Computed values

Formula; Symmetry; System; Theory; Remark; Result; expt.
(110) AgScHfSe2S2 surface; P4_122, #91; slab: large; the study of adsorption in HSE06 (starting from r2SCAN's structures); -; energy of adsorption of CO from the Heyd–Scuseria–Ernzerhof (HSE06) functional -0.63 eV; -
La2Ti3O9; P-3c1, #165; ion: Cu, by: interstitial, directions: 1; a search for hops corrected in HSE06 (with a learned potential, which alone relaxed some or all structures); -; Em (Cu_i, lowest-barrier path, HSE06) 4.14 eV; -
AuInO2; R-3m, #166; -; r2SCAN+rVV10; -; magnetic moment per atom 0.00 μB per atom; -
MgHf2O5; Cmcm, #63; -; DFT-r2SCAN; -; magnetic moment per atom 0.00 μB per atom; -
TlBi2B5O12; Pnma, #62; -; HSE06+D3; -; "computed lowest direct bandgap 3.51 eV; computed Eg (with SOC) 3.48 eV; calculated density 6.08 g/cm3; energy above the convex hull of competing phases 67 meV atom⁻¹"; -
ordered In0.5Al0.5As; Pna2_1, #33; -; an optimally tuned hybrid with spin-orbit coupling; -; computed electronic band gap 1.61 eV; -
(11-1) Sr3La2Te2O12 surface; P2_1/c, #14; -; DFT-r2SCAN; perhaps lowered by a distortion; specific surface energy 0.88 J/m^2; -
(100) LiSrAlN2 surface; P2_1/c, #14; -; DFT-r2SCAN; -; specific surface energy 1.16 J/m^2; -
SrSn2Se5; Pbam, #55; -; r2SCAN+rVV10; -; cell volume per atom 28.0 Å³/atom; -
BeTe; F-43m; -; DFT-r2SCAN; -; K0 59 GPa; bulk modulus = 66.8 GPa (zinc blende (B3), powder, 300 K)
Rh2ZnGe; Fm-3m; (210) surface; DFT-r2SCAN; -; specific surface energy 1.46 J/m^2; -
Pb15Zr16TeO48; Cm; -; DFT-HSE06; -; cell volume per atom 14.4 Å³/atom; -
cerium gallate; Pnma, #62; -; r2SCAN+U; -; "calculated density 7.31 g/cm3; energy above the convex hull of competing phases -21 meV atom⁻¹"; CeGaO3 (perovskite): density = 7.333 g/cm³ (from unit-cell volume)
CuBe5; F-43m, #216; hydrogen at an interstitial site (H_i); MS2; -; net spin moment change of the simulation cell after inserting one hydrogen atom 0.00 Bohr magnetons; -
Cu2MgGeO4; P2/c, #13; -; DFT-r2SCAN; -; magnetic moment per atom 0.00 μB per atom; -
ScNb11N20; Pm, #6; hydrogen at an interstitial site (H_i); DFT-r2SCAN; -; net spin moment change of the simulation cell after inserting one hydrogen atom 0.00 Bohr magnetons; -
SrCa2GeS4; P31; -; DFT-r2SCAN; -; magnetic moment per atom 0.00 μB per atom; -
Ag2InGaSe2S2; C2; (11-1) surface; r2SCAN+rVV10; from the mean of two faces 0.3 eV apart; "semilocal ionization energy 5.82 eV; CBM depth below vacuum (semi-local functional) 4.89 eV"; -
AsP3S6; Pc, #7; -; HSE06+D3; -; computed electronic band gap 2.93 eV; -
Y5Sn3; P6_3/mcm, #193; -; DFT-r2SCAN; -; ΔHf -0.87 eV per atom; formation enthalpy = -582.4 kJ/mol, or -0.7545 eV/atom (calorimetry)
Sr3Ru4Sn13; Pm-3n, #223; -; DFT-r2SCAN; -; K0 74 GPa; -
BeAl2Si34C36; Cm, #8; -; DFT-r2SCAN; -; r2SCAN electronic dielectric constant 6.70; -
Cu3TiO4; P2/m, #10; -; r2SCAN+U; -; cell volume per atom 11.5 Å³/atom; -
TmHfN2; R-3m, #166; -; DFT-r2SCAN; -; "calculated density 12.53 g/cm3; energy above the convex hull of competing phases -11 meV atom⁻¹; DOS(EF) 0.21 per eV per atom"; -
V3W13SnSb; I4mm; -; DFT-r2SCAN; -; ΔHf -0.02 eV per atom; -
Mg7OsMo16O56; P1, #1; -; DFT-HSE06; -; cell volume per atom 16.2 Å³/atom; -
(001) Hf3NbSi4As4 surface; C2/m, #12; slab: large; RPBE; -; "E_ads(H) from RPBE -0.17 eV; *OH adsorption energy ΔE from RPBE 0.33 eV; RPBE adsorption energy of H relative to that of OH -0.50 eV"; -
CsLiPt8Cd2In13; P4/nmm, #129; -; r2SCAN+rVV10; -; "calculated density 10.42 g/cm3; energy above the convex hull of competing phases 23 meV atom⁻¹; atomization energy per atom 4.06 eV per atom; DOS(EF) 0.32 per eV per atom"; -
ordered LiIn0.5Ga0.5SiTeSe3; P1, #1; -; r2SCAN+rVV10; -; "calculated density 4.47 g/cm3; energy above the convex hull of competing phases 24 meV atom⁻¹; atomization energy per atom 3.55 eV per atom"; -
Zr3O3N2; P-1, #2; -; DFT-r2SCAN; -; ΔHf -2.88 eV per atom; -
ordered TiTa0.5Nb0.5C2; I-4m2, #119; -; DFT-r2SCAN; -; "shear modulus 221 GPa; elastic modulus 532 GPa"; -
CsTi7Bi3; P-3m1, #164; -; r2SCAN+rVV10; -; magnetic moment per atom 0.00 μB per atom; -